First-principles data

With SevenNet-l3i5 (machine-learned potential), we obtain for cubic Hf2LaNaO6 (Fm-3m, no. 225) a cell volume per atom of 13.9 Å³/atom.
Calculations on tetragonal ZrTiCa2O6 (P4/mmm, no. 123) (P = 4.5 GPa) with PET-OMAD-S (machine-learned potential) yield a cell volume per atom of 12.3 Å³/atom.
Calculations on elpasolite BiNaCs2Br6 with PBEsol yield a cell volume per atom of 36.8 Å³/atom.
Calculations on trigonal CuScS2 (P3m1, no. 156) with SevenNet-l3i5 (machine-learned potential) yield a cell volume per atom of 18.3 Å³/atom. Experiment gives CuScS2 (P3m1) a volume of 18.40 Å³/atom (diffraction).
Calculations on trigonal ReWSe2Te2 (P3m1, no. 156) with rev-vdW-DF2 yield a cell volume per atom of 22.7 Å³/atom.
With GFN1-xTB (tight binding), we obtain for SnSi3C2Ge2 (Cm) a cell volume per atom of 16.0 Å³/atom.
With rev-vdW-DF2, we obtain for hexagonal B2NP (P-6m2, no. 187) a cell volume per atom of 13.2 Å³/atom.
Calculations on monoclinic Nb2TaTiN4 (P2/m, no. 10) (P = 2.5 GPa) with PET-OMat-S (machine-learned potential) yield a cell volume per atom of 10.6 Å³/atom.
Calculations on InAlO3 (Imma) (at 9 GPa) with PBE yield a cell volume per atom of 9.8 Å³/atom.
With PBE, we obtain for orthorhombic Al4NbTi (Amm2, no. 38) a cell volume per atom of 16.4 Å³/atom.
Calculations on CdI2-type MgI2 (under biaxial strain of -0.8% in the (0001) plane) with optB88-vdW yield a cell volume per atom of 34.8 Å³/atom. In experiments on unstrained MgI2 (P-3m1), the volume is 34.18 Å³/atom (150 K, diffraction).
With SevenNet-l3i5 (machine-learned potential), we obtain for monoclinic SnGeTe2 (P2/m, no. 10) (P4/mmm atomic arrangement) a cell volume per atom of 30.2 Å³/atom.
Calculations on rhombohedral Ge9Si (R3m, no. 160) (+1% uniaxial strain parallel to [11-20]) with LDA yield a cell volume per atom of 22.0 Å³/atom.
With MACE-MPA-0 (machine-learned potential), we obtain for Hf2Zr3C5 (R-3m) a cell volume per atom of 13.0 Å³/atom.
Calculations on hexagonal VWS4 (P-6m2, no. 187) with PBE+D3(BJ) yield a cell volume per atom of 16.9 Å³/atom.
Calculations on monoclinic Sn2GeSi3N8 (Pm, no. 6) (under biaxial strain of -1% in the (001) plane) with PBEsol yield a cell volume per atom of 12.3 Å³/atom.